Ta2MoWSi2C6 in Cm, No. 8
functional: BEEF-vdW
cell volume per atom: 12.5 Å3/atom

CsLiHgSe2 in C2/m, No. 12, neutral cesium self-interstitial, cell size N_atoms = 30
functional: r2SCAN+D3(BJ)-ATM
computed widest gap in the density of states around EF: 2.234 eV
computed highest occupied to lowest unoccupied eigenvalue gap: 0.000 eV

Ba3NiO4 in R-3c, No. 167
functional: DD-r2SCANH
computed widest gap in the density of states around EF: 4.111 eV
computed highest occupied to lowest unoccupied eigenvalue gap: 4.111 eV
largest on-site spin moment: 1.573 Bohr magnetons

4Hb-TaSe2 in P63/mmc, Ni substituting for Ta (site 2 of 2), 1 in 12
functional: TM
remark: doubtful
total magnetization of the cell: 0.398 Bohr magnetons

Y5Te in P4/mmm, (110) surface, 10.7 Å film
functional: r2SCAN+D3(BJ)
near-Fermi-level density of states (DOS, window half-width ≈ 0.2 eV): 1.460 states/eV per atom

Cu2MnSiS4 (1 0 0) surface in I-42m, No. 121, 5.3 Å slab
functional: DFT (PBEsol)
ionization potential (IP): 5.14 eV

Ba2CaB2S6 in C2/m, No. 12
functional: DFT (PBEsol)
cell volume per atom: 23.3 Å3/atom

Lu2SiO5 in P21/c, No. 14
functional: hybrid DFT (HSE06)
length of lattice vector a: 9.094 angstrom
b-axis lattice constant: 6.630 angstrom
unit-cell parameter c: 6.656 angstrom
β angle of the conventional unit cell: 101.2 °
measured: a = 8.987, b = 6.706, c = 6.595 Å (X-ray diffraction, on the paper's own axes)

Co5Al (10-10) surface in P-62m, No. 189, 14.9 Å slab
functional: DFT (r2SCAN)
near-Fermi-level density of states (DOS, window half-width ≈ 0.2 eV): 0.734 states/eV per atom
spin polarisation near the Fermi level: -63.44 %
largest on-site spin moment: 1.958 Bohr magnetons

CsScS2 in R3m, No. 160, nitrogen at the sulfur position (site 2 of 2), 1/14 substitution
functional: MACE-MPA-0 (machine-learned potential)
substitutional energy: 2.43 eV

LiSnPbCl5 in P1, No. 1
functional: DFT (PBEsol)
cell volume per atom: 27.9 Å3/atom

Ta2VO6 in P42/mnm, No. 136, platinum at the tantalum position, 1/8 substitution
functional: DFT (r2SCAN)
remark: not the ground state; doubtful: the moment doesn't fit the electron count, so bands are partly filled on this k-mesh
computed highest occupied to lowest unoccupied eigenvalue gap: 0.000 eV

Ta3Te4 in P63/m, (0001) surface, 3.6 Å film
functional: DFT (r2SCAN)
surface formation energy: 0.41 J/m^2

Sc2IrAl in Fm-3m, No. 225, tantalum at the scandium position, 1/16 substitution
functional: GAM
near-Fermi-level density of states (DOS, window half-width ≈ 0.4 eV): 0.536 states/eV per atom

Sr4Ag4TeS3Br4 in I4mm, No. 107
functional: hybrid DFT (HSE06)
volumetric mass density: 5.272 g/cc
mean NN distance: 2.875 angstrom
length of lattice vector a: 6.700 angstrom
unit-cell parameter c: 18.60 angstrom
average distance d_avg from Te to the 4 nearest atoms: 2.924 angstrom
average distance d_avg from S to the 4 nearest atoms: 2.701 angstrom

Ru4Zn2SnGe in P4/mmm, No. 123, neutral antisite zinc on the germanium sublattice, cell size N_atoms = 32
functional: BEEF-vdW
near-Fermi-level density of states (DOS, window half-width ≈ 0.4 eV): 0.993 states/eV per atom

CaNiGa4 in Pmma, No. 51
functional: r2SCAN+SOC
near-Fermi-level density of states (DOS, window half-width ≈ 0.4 eV): 0.288 states/eV per atom

InSbSe3, lead at the indium position in a sheet, 1/4 substitution
functional: EV93
remark: doubtful
vacuum work function: 4.92 eV

Ag7Cu3 in P4mm, No. 99
functional: PET-OMAD-S (machine-learned potential)
remark: without LO-TO splitting
highest phonon wavenumber at q = 0 (without LO–TO splitting): 220 1/cm

YSc2Pt9 in P4/mmm, No. 123, tungsten at the scandium position, 1/4 substitution
functional: HISS
near-Fermi-level density of states (DOS, window half-width ≈ 0.4 eV): 0.364 states/eV per atom

Sb4SiS8 in F-43m
functional: hybrid DFT (HSE06)
median energy of optical transitions: 4.718 eV

Sr2ZrTaO6 in P-1, No. 2, indium at the tantalum position, 1/4 substitution
functional: DFT (r2SCAN)
length of lattice vector a: 5.768 angstrom
b-axis lattice constant: 5.771 angstrom
unit-cell parameter c: 5.771 angstrom
average bond length at the dopant site (6 nearest neighbors): 2.141 angstrom
relative change in mean atomic volume: 0.504 %

orthorhombic BeSiN2
functional: DFT (PBEsol)
cell volume per atom: 8.4 Å3/atom
measured: volume 8.36 Å³/atom (diffraction)

Na2ScSbSe4 in P2/m, No. 10, tin at the antimony position, 1/4 substitution
functional: DFT-LDA
remark: doubtful
total magnetization of the cell: 0.234 Bohr magnetons
largest on-site spin moment: 0.044 Bohr magnetons

CaMg6Gd in P-6m2
functional: mBEEF
computed E_gap: 0.00 eV

scheelite HfGeO4, titanium at the hafnium position, 1/4 substitution
functional: hybrid DFT (HSE06)
computed widest gap in the density of states around EF: 4.314 eV
computed highest occupied to lowest unoccupied eigenvalue gap: 4.314 eV

WTiSi2C4 (11-20) surface in P3m1, No. 156, 6.3 Å slab
functional: hybrid DFT (HSE06)
computed E_gap: 0.54 eV

D03 Fe3Co in Fm-3m
functional: DFT (r2SCAN)
net magnetization: 2.45 μB per atom
measured: Fe0.75Co0.25 (alloy, Im-3m): saturation moment per atom 2.45 μB (magnetization)

ZnGeAs2 in P-4m2, No. 115, silicon at the germanium position, 1/8 substitution
functional: HSE12
near-Fermi-level density of states (DOS, window half-width ≈ 0.4 eV): 0.012 states/eV per atom

Cs2PtSSe in Imm2, No. 44
functional: DFT (PBEsol)
bulk modulus: 33 GPa

La3Rh2In3 in P-62m, No. 189
functional: PET-OMat-S (machine-learned potential)
VRH shear modulus G: 15.47 GPa
E_Hill: 42.77 GPa
second-order elastic constant C11: 80.08 GPa
second-order elastic constant C12: 56.00 GPa
second-order elastic constant C13: 52.86 GPa
second-order elastic constant C33: 67.13 GPa

Rh2Pt in I4/mmm, No. 139, neutral antisite platinum on the rhodium sublattice, cell size N_atoms = 27
functional: DFT-LDA
near-Fermi-level density of states (DOS, window half-width ≈ 0.4 eV): 1.554 states/eV per atom